Simulation summary

Ba2SnPbO6 (P4/mmm, No. 123) by PBE → atomic volume 15.5 Å³ per atom
LaPd2In (P6_3/mmc, No. 194), at 8 GPa by PBEsol → atomic volume 19.9 Å³ per atom [experiment: LaPd2In (P63/mmc) at ambient pressure: volume = 21.84 Å³/atom (293 K, diffraction)]